Simulation summary

Sc2CSe (R-3m); r2SCAN; computed band gap 0.00 eV
Li₃YMn₂Zr₂N₆ (Cm, no. 8); HSE06; computed band gap 2.24 eV
GaC (P2₁/c, no. 14); r2SCAN+rVV10; computed band gap 0.00 eV
ScZn2Ga (Cm); r2SCAN; computed band gap 0.00 eV
NbRuS₄ (C2/m, no. 12); r2SCAN+rVV10; computed band gap 0.46 eV
Ba2HfOS3 (P4/nmm); r2SCAN; computed band gap 1.17 eV
GeV₂S₇ (P1̄, no. 2); r2SCAN+rVV10; computed band gap 0.12 eV
Ag₃Cl₂F (I4/mmm, no. 139); HSE06; computed band gap 2.09 eV
chalcopyrite CuAlS₂; HSE06; computed band gap 3.16 eV [lab value: band gap = 3.49 eV (chalcopyrite)]
4H-Ge; HSE06; computed band gap 0.57 eV
BiI₂F (P3̄m1, no. 164); HSE06; computed band gap 1.78 eV
MgMn₂₂B₆ (Fm3̄m, no. 225); r2SCAN; computed band gap 0.00 eV
MgSc₂S₄ (Cm, no. 8); HSE06; computed band gap 1.55 eV [lab value: MgSc2S4 (Fd-3m): band gap = 3.0 eV (powder, 300 K, optical)]
Zn₁₁Fe₂O₁₄ (R3m, no. 160); r2SCAN+U; computed band gap 1.45 eV
VO(PO₄) (P4/n, no. 85); HSE06; computed band gap 3.10 eV
Rb₈Sr₆Lu₆SnTe₇O₄₂ (P1̄, no. 2); HSE06; computed band gap 3.62 eV